First-principles data

| formula | space group | system | theory | remark | calculated band gap [eV] | measured |
|---|---|---|---|---|---|---|
| Al7Ni3Pt2Rh2 | #123 | - | LDA | - | 0.00 | - |
| Al2Ba2O5 | #123 | at a pressure of 20 GPa | HSE06 | doubtful: two programs disagree under PBEsol | 2.62 | - |
| AgCu2O4 | Imma | -1% biaxial strain in the (010) plane | PBEsol | - | 0.00 | - |
| GaAl2Co4Mn | #47 | - | PBEsol | - | 0.00 | - |
| Al4N2PSb | Amm2 | - | PBEsol | - | 0.00 | - |
| C14H14Br2N2OZn | #2 | - | GW (G0W0 from PBEsol) | - | 3.82 | - |
| Sn2FeNb6 | #189 | - | HSE06 | - | 0.00 | - |
| RbSeO4 | #2 | - | PBEsol | - | 3.28 | - |
| Ga2Si4O11 | P-1 | on the lattice of Al2Si4O11 | r2SCAN+D3(BJ) | - | 4.38 | - |
| NbV3 | P4/nmm | - | HSE06 | - | 0.00 | - |
| CdSn5Te6 | #12 | ε_[010] = +2%, uniaxial | HSE06 | - | 0.00 | - |
| WC-type MoN | P-6m2 | - | HSE06 | - | 0.00 | MoN (P63mc): band gap 0 eV (a metal, no gap) |
| HCl | #62 | at a pressure of 1.5 GPa | DD-RSH-CAM | - | 9.40 | - |
| Al4CoNb2 | #8 | treated as non-magnetic | HSEsol | - | 0.00 | - |
| SbICl6 | #113 | - | M08-SO | - | 4.02 | - |
| ordered AlTe0.25Se0.25S0.5 | #1 | - | HSE06+D3 | - | 2.06 | - |
| CsCl-type InTe | - | - | HSE12s | - | 0.00 | InTe (I4/mcm): band gap 0.22 eV (polycrystal, optical absorption) |
| Bi2Se | #164 | under +2.25% shear between [11-20] and [1-100] | HSE06+D3(BJ) | - | 0.00 | - |
| CoBaLiH6 | #216 | - | PBEsol+DMFT | - | 2.06 | - |
| CoFe5MnGe | #10 | P2/m ordering, 29% unlike pairs | HSE06 | - | 0.00 | - |
| BeCaNH | #156 | - | HSEsol | - | 2.69 | - |
| AlCr5 | #12 | - | WC | - | 0.00 | - |
| Sn3SbO4F3 | #146 | - | HSE06 | - | 3.54 | - |
| CuZn3Se4 | #215 | - | HSE06 | - | 0.00 | - |